With PBE+D3(BJ), we obtain for NbS2Cl2 (C2/m) a calculated smallest direct gap of 1.375 eV.
With SevenNet-0 (machine-learned potential), we obtain for fluorite-type cobalt disilicide ((001)-plane biaxial strain: +3%) an energy relative to the unstrained cell of 3.949 meV/atom and a mean in-plane stress, positive in tension of 2.356 GPa.
With SevenNet-l3i5 (machine-learned potential), we obtain for In2Al5 (I4/mmm) a lowest optical phonon at the zone centre (negative if imaginary) of -34.93 cm⁻¹.
Calculations on ordered NaTa0.5Nb0.5O3 (P4/mmm) ((001)-plane biaxial strain: -3%) with PBEsol yield a strain normal to the (001) plane of 1.050 %.
Calculations on ordered Mg0.75Zn0.25O (Imm2) (+2% uniaxial deformation along [100]) with PBE yield a mean electron mass of 0.31 m_e.
Calculations on ordered VNiSn0.25Si0.75 (P-43m) with PBE yield a lattice constant a of 5.587 Å, a density of 6.109 g/cm³, a mean distance to the nearest neighbour of 2.375 Å, a shortest distance from V to its first shell of neighbours of 2.282 Å and a longest distance from V to its first shell of neighbours of 2.468 Å.
With AM05, we obtain for HfSi7C8 (P3m1) a hole mass (harmonic mean over directions) of 0.825 m_e.
With PBE+D3(BJ), we obtain for VSn2S3Se3 (P3m1) (-2.4% uniaxial deformation along [1-100]) a net moment of 0.1 μB/atom.
With r2SCAN, we obtain for CoPtB (Ima2) (remark: doubtful: it includes the strain energy of another functional's geometry) an energy of formation of 0.0 eV/atom.
With r2SCAN, we obtain for Zr3TaC4 (Pm-3m) a bulk modulus of 257 GPa.
With PET-OMat-S (machine-learned potential), we obtain for TiMo2N3 (P-3m1) (sheared by +6.75% between the [0001] and [11-20] axes) an energy relative to the unstrained cell of 32.93 meV/atom and a shear stress of 15.59 GPa.
With PBE, we obtain for CSi7 (R3) a density of 2.715 g/cm³, a mean distance to the nearest neighbour of 2.093 Å, a lattice constant a of 8.829 Å, a lattice constant c of 5.669 Å and a mean distance from the C site to its 4 nearest neighbours of 1.978 Å.
With PBE0, we obtain for MoSTe (R3m) a calculated smallest direct gap of 2.542 eV.
Calculations on ordered Sn0.5Ge0.25Si0.25O2 (P2/m) (biaxially strained by +4.5% in the (001) plane, cell otherwise fixed) with PBEsol yield a mean electron mass of 0.16 m_e.
With PBE, we obtain for Si6GeC5 (P31m) (+2% biaxial strain in the (0001) plane, other dimensions held) (remark: doubtful) an energy relative to the unstrained cell of 12.57 meV/atom.
As measured, InAs (F-43m) has a Poisson's ratio of 0.282 (isotropic average of measured elastic constants), a Knoop hardness of 4.22 GPa, a longitudinal speed of sound of 4.28 km/s and a transverse speed of sound of 2.35 km/s. As measured, InAs (zinc blende, F-43m) has a Debye temperature of 247 K. Calculations on wurtzite indium monoarsenide with PBE (remark: doubtful) yield an elastic constant C44 of 20.27 GPa, a Poisson's ratio (Hill average) of 0.293, a Vickers hardness (empirical estimate) of 3.561 GPa, a longitudinal speed of sound in a polycrystal of 3.881 km/s, a transverse speed of sound in a polycrystal of 2.100 km/s and an elastic Debye temperature of 225.9 K.